DFT results

Formula	Space group	System	Functional	Remark	Result	measured
Ag$_2$BaHfS$_2$SeTe	No. 1	-	hybrid DFT (HSE06)	-	average electron effective mass 0.91 mₑ	-
Cd$_5$Se$_5$TeZn	No. 143	-	PET-OMat-S (machine-learned potential)	-	second-order elastic constant C$_{44}$ 13.77 GPa; Hill-averaged Poisson ratio 0.338; longitudinal acoustic velocity (polycrystalline average) 3.490 km/s; speed of sound (shear waves, polycrystal) 1.726 km/s; Debye temperature (elastic) 186.2 K	-
GaPtSc$_2$	No. 123	-	MACE-MPA-0 (machine-learned potential)	without LO-TO splitting	highest Γ-point phonon frequency 211 cm-1	-
Hg$_2$Pb$_2$SeTe$_3$	No. 115	-	LAK	-	hole effective mass (harmonic mean over directions) 0.481 mₑ	-
anhydrous phase B (Mg$_{14}$O$_{24}$Si$_5$)	-	(001) in-plane biaxial strain of +1%	DFT (r2SCAN)	-	volume per atom 9.9 A^3/atom	unstrained Mg14O24Si5 (Pbam): volume 9.72 Å³/atom (diffraction)
Ge$_2$Mg	No. 191	-	WC	-	ΔE$_f$ 0.01 eV/atom	-
Bi2Sb2Se3Te3	R3m	R3m order with 20% unlike pairs	r²SCAN+D3(BJ)	-	E$_{rel}$ (reference: R$\bar{3}$m ordering, 0% unlike pairs) 6.901 meV atom⁻¹	-
Mo$_2$TaTi$_4$W$_2$	No. 12	-	DFT (PBEsol)	-	DOS near E$_F$ (about ±0.2 eV) 1.207 states/eV per atom	-
NOBr (nitrosyl bromide)	No. 62	-	DFT (LDA)	-	ΔE$_f$ -0.37 eV/atom	-
K$_3$NaS$_2$Se$_2$Zr	No. 35	-	DFT (LDA)	-	ΔE$_f$ -1.18 eV/atom	-
As$_4$CdGe$_2$Zn	No. 82	uniaxially strained by +1.6% along [001], zero transverse strain	hybrid DFT (HSE06)	-	calculated bandgap energy 0.65 eV	-
SnV	No. 139	-	DFT (r2SCAN)	-	cell parameter a 3.198 angstrom; c-axis length 14.91 angstrom; density 7.393 g/cm³; mean nearest-neighbour distance 2.689 angstrom	-
CuFSSr	No. 129	-	hybrid DFT (HSE06)	-	calculated bandgap energy 2.84 eV	band gap 3.1 eV
Ti7GaN2	Fm-3m	-	hybrid DFT (HSE06)	-	bulk modulus B 182 GPa	-
NaCl-type lanthanum antimonide	-	-	BEEF-vdW	-	ΔE$_f$ -1.26 eV/atom	formation enthalpy -70.8 kcal/mol, or -1.54 eV/atom (NaCl type)
Cd$_5$Hg$_2$STe$_6$	No. 8	(001) in-plane biaxial strain of +1.2%	hybrid DFT (HSE06)	-	calculated bandgap energy 0.98 eV	-